Calculated properties

1. rhombohedral TaIr12In3B2 [R3m, No. 160]: DFT-HSE06 calculated band gap 0.00 eV
2. monoclinic ferroferric oxide [C2/m, No. 12]: r²SCAN+U volume 10.9 Å³/atom; vs experimental value: Fe3O4 (Fd-3m): volume 10.57 Å³/atom (293 K, diffraction)
3. trigonal AlHfVO6 [P312, No. 149]: DFT-r2SCAN energy of formation -2.93 eV/atom
4. Mn2CoGa [P42/mnm]: DFT-r2SCAN bulk modulus 114 GPa
5. tetragonal LuMnCoSi2 [P4/nmm, No. 129]: DFT-r2SCAN calculated band gap 0.00 eV
6. orthorhombic ZnGeO2 [Pna21, No. 33]: DFT-r2SCAN calculated least direct gap 2.43 eV
7. trigonal FeGaAlRhO6 [P3m1, No. 156]: r²SCAN+U gain of a spin spiral over the lowest collinear order 0.0 meV per magnetic atom, angle from collinear of the spiral's nearest spins that turn 0.00 °, twist of the spin spiral 0 ° per nm
8. rhombohedral Fe3Rh2 [R-3m, No. 166]: DFT-r2SCAN density 9.48 g/cm³, energy above competing phases 60 meV/atom, cohesive energy 5.13 eV/atom, states at Fermi level 0.51 per eV per atom